First-principles data

| formula | symmetry | case | experiment | method | remark | highest zone-center phonon frequency [cm-1] |
|---|---|---|---|---|---|---|
| In2TlAl2Sb5 | Imm2 | at 6 GPa | - | GGA-PBEsol | without LO-TO splitting | 346 |
| tetragonal KNbO3 | - | - | KNbO3 (orthorhombic perovskite, Amm2): highest zone-centre phonon 600 cm⁻¹ (ceramic, 300 K, Raman) | optB88-vdW | without LO-TO splitting | 573 |
| Nb2 Pd3 | No. 71 | -3% uniaxial strain along [010] | - | r2SCAN meta-GGA | without LO-TO splitting | 213 |
| Cu1 Ga1 Mg1 Pd1 | No. 216 | - | - | GAM | without LO-TO splitting | 295 |
| Mo2 P4 Ta1 Ti1 | No. 38 | - | - | GGA-PBEsol | without LO-TO splitting | 429 |
| Al1 Mo4 | No. 87 | - | - | PET-MAD-S 1.6 (machine-learned potential) | without LO-TO splitting | 309 |
| Ag1 Hf1 Pd1 Rh1 | No. 47 | - | - | optPBE-vdW | without LO-TO splitting | 206 |
| ordered Mg0.5Hg0.5S | No. 156 | - | - | LDA+SOC | without LO-TO splitting | 360 |
| Co2PtPdSi2 | P4mm | +0.75% uniaxial strain along [110] | - | HSE06 hybrid DFT | without LO-TO splitting | 445 |
| PdPt3 | I4/mmm | on the lattice of PdCu3 | - | MACE-MPA-0 (machine-learned potential) | without LO-TO splitting | 289 |
| La1 O1 P1 Ta1 | No. 129 | - | - | HSE03+SOC | without LO-TO splitting | 460 |
| ordered Ba2ZnAs1.5P0.5 | No. 8 | - | - | GGA-PBEsol | without LO-TO splitting | 252 |
| MgLaGe2 | P4/mmm | on the lattice of MgLaSn2 | - | GGA-PBEsol | without LO-TO splitting | 179 |
| Mn8 Pd1 | No. 139 | - | - | r2SCAN meta-GGA | doubtful: a missing or small moment may come from starting with too little spin, or none; without LO-TO splitting | 329 |
| spinel MgTi2O4 | - | +1% uniaxial strain along [001] | - | r2SCAN meta-GGA | without LO-TO splitting | 646 |
| Nb2V4N3 | C2 | - | - | HSE06 hybrid DFT | without LO-TO splitting | 739 |
| As1 Pd1 Y1 | No. 187 | - | - | GGA-PBEsol | without LO-TO splitting | 243 |
| SnTe | Pnma | at 4 GPa | - | rVV10 | without LO-TO splitting | 137 |
| Ga1 Ge1 Ti4 | No. 187 | - | - | GGA-PBEsol | without LO-TO splitting | 314 |
| HfMn3P2 | I4mm | - | - | HSE06 hybrid DFT | doubtful; without LO-TO splitting | 356 |
| ordered InSe0.75S0.25 | No. 160 | - | - | HSE06+D3(BJ) | without LO-TO splitting | 277 |
| Cu4 Ga1 Y1 | No. 65 | - | - | PET-OMAD-S (machine-learned potential) | without LO-TO splitting | 273 |
| Ge1 H6 K2 O6 | No. 148 | on the lattice of K2H6PbO6 | - | GGA-PBEsol | doubtful: it relaxed to a cell whose proportions differ from the given one's by over 8%; without LO-TO splitting | 3427 |
| Ga1 O1 Ti2 | No. 160 | - | - | MACE-MPA-0 (machine-learned potential) | without LO-TO splitting | 396 |